Calculated properties

compound & space group & system & theory & remark & result & observed \\
\hline
calcium magnesium antimonide CaMg2Sb2 & P-3m1 & uniaxial strain ε = +0.5% along [11-20] & GGA-PBEsol & - & lowest optical phonon at the zone centre (negative if imaginary) 77.39 cm⁻¹; mean lattice thermal conductivity at 300 K 5.141 W/(m K); lattice thermal conductivity across the c axis at 300 K 5.152 W/(m K); lattice thermal conductivity along the c axis at 300 K 5.119 W/(m K); mean lattice thermal conductivity at 300 K with a single isotope of each element 5.199 W/(m K) & unstrained CaMg2Sb2 (P-3m1): thermal conductivity = 4.55 W/(m K) (polycrystal, 295 K, laser flash) \\
LaAu3Ge & Cm & - & GGA-PBEsol & - & lowest optical phonon at the zone centre (negative if imaginary) 38.76 cm⁻¹ & - \\
KAuH2 & Immm & - & MS1 & - & formation energy -0.13 eV per atom & - \\
AuRbSe2O8 & P-1 & - & HSE & doubtful & mean electron effective mass 3.97 electron masses & - \\
Sb3AlAs4 & P3m1 & - & GGA-PBEsol & - & density 4.723 g/cm³; mean distance to the nearest neighbour 2.603 Å; lattice constant a 3.913 Å; mean distance from the Sb site to its 4 nearest neighbours 2.903 Å & - \\
cesium scandium indium telluride Cs2ScInTe4 & C2 & - & r²SCAN+D3(BJ)-ATM & - & volume 43.6 Å³ per atom & - \\
scandium gallium aluminum nitride ScGaAl2N4 & P2/m & - & HSE & - & calculated band gap 2.89 eV & - \\
Al2AgLiTeSe3 & Cm & - & r²SCAN & - & calculated band gap 1.63 eV & - \\